Calculated properties

Mo5Al3 (No. 140)
functional: PET-OMat-S (machine-learned potential)
E_f: -0.12 eV per atom

TaNbSiGe (No. 25), at 3 GPa
functional: PBE
D(E) averaged from about 0.2 eV below to about 0.2 eV above EF: 0.365 states/eV per atom

Ta3W2C5 (C2/m), on the lattice of Ta3Nb2C5
functional: r2SCAN
⟨dNN⟩: 2.177 Å
mean W-site bond distance (CN = 6): 2.245 Å

In2GaN2As (No. 156), -1% uniaxial strain along [0001]
functional: PBE
energy relative to the unstrained structure: 0.839 meV/atom
uniaxial tensile stress (negative in compression): -1.380 GPa

InAlN2 (No. 31), at 1.5 GPa
functional: HSE03
calculated minimum vertical band gap: 1.887 eV
experiment: Al0.5In0.5N (alloy, wurtzite, P63mc): optical gap 2.56 eV (film, sputtered on sapphire, degenerate n-type 10^20-10^21 cm-3, Burstein-Moss shifted)

Ge2Si (No. 12), +1% biaxial strain in the (001) plane
functional: PBE
remark: without LO-TO splitting
top zone-centre optical mode: 443 cm⁻¹

CoCuAl2 (No. 225)
functional: PBE
remark: without LO-TO splitting
top zone-centre optical mode: 316 cm⁻¹

MgCuO2 (P21/m)
functional: r2SCAN
minimum distance from Cu to its nearest neighbors: 1.954 Å
maximum distance from Cu to its first-shell neighbors: 2.007 Å

HgZnTe2 (No. 160)
functional: PET-MAD-S 1.6 (machine-learned potential)
remark: without LO-TO splitting
top zone-centre optical mode: 173 cm⁻¹

δ′-NbN, +1% uniaxial strain along [0001]
functional: r2SCAN
average volume per atom: 11.0 Å3/atom
experiment: unstrained NbN (P63/mmc): volume 10.55 Å³/atom (diffraction)

In3Al2GaP3As3 (No. 8)
functional: GLLB-SC
harmonic mean of the directional hole effective masses: 0.220 m_0

rock-salt YAs
functional: PBE
Voigt-Reuss-Hill Poisson ratio ν_VRH: 0.224
polycrystalline longitudinal sound velocity: 5.180 km/s
polycrystalline shear wave velocity: 3.090 km/s
θD from elastic constants: 349.1 K

KNaPt4Se3S3 (Cm)
functional: HSE06@PBE
calculated minimum vertical band gap: 1.747 eV

ZrFeH2 (Cmcm)
functional: MACE-MPA-0 (machine-learned potential)
incompressibility: 167 GPa

CuAu-ordered GaAlN2 (P-4m2), at 12 GPa
functional: PBEsol
remark: doubtful
relative enthalpy ΔH vs. the R-3m polymorph: -133.6 meV/atom

SiSn (No. 160)
functional: GFN1-xTB (tight binding)
average volume per atom: 27.5 Å3/atom